First-principles data

Fe4Cs6O9 (P1, no. 1); r²SCAN+rVV10; V/N 20.4 Å³/atom
FeMn3Ca2 (C2, no. 5); r2SCAN; magnetic moment 0.00 μB per atom
Fe4Bi3LaO12 (R3c, no. 161); r²SCAN linear response, mean field; Néel temperature in the mean-field approximation (linear response) 921 K
Mo2KF7 (P2/m, no. 10); r2SCAN; magnetic moment 0.00 μB per atom
AgIr(PO4)2 (C2/m); r2SCAN; maximum local magnetic moment 0.56 μ_B; saturation magnetic polarisation J_s 0.00 T; absolute DOS spin polarization at E_F 0.0 %; energy gain of the FM state over the most stable alternative spin configuration -24 meV per magnetic atom
VPuB4 (Cmmm, no. 65); PBE; ΔH_f -0.61 eV/atom
MnTaSi (P-62m, no. 189), no spin; PBE; calculated electronic band gap 0.00 eV
CuHf (P2_1/m, no. 11); PBE; B_0 128 GPa
Ni3O4 (C2/m, no. 12); r²SCAN+U; D_calc 5.83 g/cc; density of states at the Fermi energy 0.117 per eV per atom
2H-MnBaO3 (P6_3/mmc, no. 194), double counting: following, kelvin: 600; PBEsol+DMFT at 600 K, paramagnetic; DMFT gap in the paramagnetic phase 1.4 eV; largest long-lived local moment along one axis in paramagnetic DMFT 2.9 μ_B; largest DMFT instantaneous local moment m_inst along the spin quantisation axis 3.10 μ_B
MgFe2O4 (P21/c); r²SCAN+U; ΔH_f -2.02 eV/atom; vs lab value: MgFe2O4 (magnesioferrite, Fd-3m): formation enthalpy = -1427 kJ/mol (298.15 K)
beta-BiI (C2/m); HSE06; calculated E_g^dir 1.19 eV; vs lab value: band gap = 0.09 eV (ARPES)